Computed values

Task: estimate the r2SCAN+rVV10 result for CaLaCuTe3 (space group Cmcm).
Answer: energy above hull 75 meV/atom, cohesive energy 4.40 eV/atom, density 5.73 g/cm³ and formation energy with spin-orbit coupling -1.380 eV/atom

Task: estimate the r²SCAN result for Pt4Sr2SbAs3 (space group P-4m2, No. 115).
Answer: field gradient Vzz (Sr) 0.55 ×10²¹ V/m², field gradient's asymmetry (Sr) 0.60, quadrupole coupling size (Sr) 4.07 MHz, highest NQR line (Sr) 0.658 MHz, field gradient Vzz (Sb) -14.5 ×10²¹ V/m² and field gradient's asymmetry (Sb) 0.00

Q: What does r2SCAN+rVV10 give for BiAu2Sb (space group Pmmn, No. 59)?
A: The reflectance (450 nm) is 57 %, the reflectance (550 nm) is 61 %, the reflectance (633 nm) is 66 % and the reflectance (650 nm) is 66 %.

Task: estimate the r2SCAN+U+rVV10 result for MnLiRbBr4 (space group P2_1/m, No. 11).
Answer: mean Bader basin volume (Rb) 29.1 Å³, mean Bader basin volume (Li) 3.9 Å³, mean Bader basin volume (Mn) 14.8 Å³ and mean Bader basin volume (Br) 41.1 Å³

Task: estimate the r²SCAN result for UPdSi (space group Pnma).
Answer: plasma frequency 0.93 eV, rms Fermi velocity 0.97 ×10⁵ m/s, resistivity times mean free path 60.8 ×10⁻¹⁶ Ω m², lowest plasma frequency 0.84 eV, highest plasma frequency 1.05 eV and resistivity times mean free path along best axis 49.5 ×10⁻¹⁶ Ω m²

Experimentally, CaMgSi2O6 (C2/c) has a refractive index of 1.695 (powder, white light).
Task: estimate the r2SCAN shifted to the HSE06 gap result for calcium magnesium metasilicate (space group C2/c, No. 15).
Answer: refractive index at 589 nm (at 9° from a) 1.60, refractive index at 589 nm (along b) 1.61 and refractive index at 589 nm (nearly perpendicular to the ab plane) 1.62

Task: estimate the r²SCAN result for In3AuBa2 (space group Cm, No. 8).
Answer: formation energy -0.66 eV/atom

Q: What does r²SCAN give for CuZn(SO4)2 (space group P21/c)?
A: The hole mass (along a) is 1.7 m_e, the hole mass (normal to the ab plane) is 8.1 m_e and the hole mass (along b) is 10 m_e.